formula  symmetry  system  functional  cell volume per atom [Å3/atom]  observed
Cu2Pd5  C2/m  -  MACE-MPA-0 (machine-learned potential)  14.6  -
Ru2SrO6  P-31m  -  LAK  13.9  -
ordered W0.8Mo0.2N  P-6m2  biaxial ε∥ = -1.5%, (11-20) plane  PET-OMat-S (machine-learned potential)  10.2  -
ordered Mg0.5Zn1.5BeTe3  P3m1  -  GGA-PBEsol  26.8  -
C12H12Cl4CuN2  P-1  -  rVV10  11.3  volume 11.58 Å³/atom (273 K, diffraction)
Zr3TiAs4  P3m1  -  vdW-DF3-opt1  19.4  -
Mn3VSe6  R-3  -  r2SCAN meta-GGA  20.9  -
SnCuCl3  Pm  -  HSE06 hybrid DFT  29.5  -
AgKC2N2  R-3m  -  PET-MAD-S 1.6 (machine-learned potential)  23.8  AgKC2N2 (P-31c): volume 23.02 Å³/atom (diffraction)
Al5Co4Mo  P4/mmm  biaxial ε∥ = +1.2%, (001) plane  HSE03  12.1  -
AgLi3I4  Amm2  -  GGA-PBEsol  32.1  -
Ag2Si3  P6_3/mmc  -  GGA-PBEsol  17.9  -